crystal & space group & theory & volume [Å^3/atom] & lab value \\
\hline
Ba$_{2}$MnScS$_{5}$ & Cmc2$_{1}$ & r²SCAN+rVV10 & 25 & - \\
Sr3Co2CmO8 & Cm & r²SCAN+U & 13 & - \\
CdSb$_{2}$ & P$\bar{3}$m1 & r²SCAN+rVV10 & 28 & - \\
Sc$_{3}$Si & Pnma & r2SCAN & 22 & - \\
CsPmTiSe$_{4}$ & P2$_{1}$/m & r²SCAN+rVV10 & 32 & - \\
Li4IrO5 & I4/m & r2SCAN & 9 & - \\
Ba$_{2}$AgZn$_{4}$In$_{3}$ & P$\bar{4}$m2 & r2SCAN & 25 & - \\
MgPdAs & F$\bar{4}$3m & r2SCAN & 18 & - \\
spinel CaCr$_{2}$O$_{4}$ & - & r²SCAN+U & 12 & CaCr2O4 (Pmmn): volume 11.79 Å³/atom (diffraction) \\
SrAg4Ga2 & P42/mnm & r2SCAN & 20 & - \\
Mn$_{2}$ScO$_{4}$ & Imma & r²SCAN+U & 12 & - \\
Bi$_{2}$MgO$_{5}$ & Pbca & r2SCAN & 14 & - \\
Rb$_{2}$AgCaCl$_{6}$ & P4/mmm & r²SCAN+rVV10 & 28 & - \\
SrSnWO$_{6}$ & P$\bar{3}$1c & r2SCAN & 14 & - \\
KTlAg$_{2}$I$_{4}$ & I222 & r²SCAN+rVV10 & 37 & - \\
La$_{5}$Pd$_{2}$Au$_{2}$ & Cmce & r2SCAN & 28 & - \\
TiTa$_{2}$Ir$_{9}$ & P4/mmm & r2SCAN & 15 & - \\
TiPd$_{5}$Cu$_{4}$ & P4/mmm & r2SCAN & 14 & - \\
NaNpP2O7 & C2 & r²SCAN+U & 14 & - \\
KY2CuBr8 & P-1 & r²SCAN+rVV10 & 33 & - \\
Cs$_{2}$Cu$_{2}$Br$_{5}$ & C2/m & r²SCAN+rVV10 & 31 & - \\
Dy$_{5}$(BO$_{3}$)$_{2}$F$_{9}$ & C2/c & r2SCAN & 11 & - \\
C$_{11}$H$_{8}$Fe$_{2}$O$_{7}$S$_{2}$ & P$\bar{1}$ & r²SCAN+rVV10 & 12 & - \\
Sr$_{3}$LaCu$_{4}$O$_{8}$ & Pmc2$_{1}$ & r²SCAN+U & 14 & - \\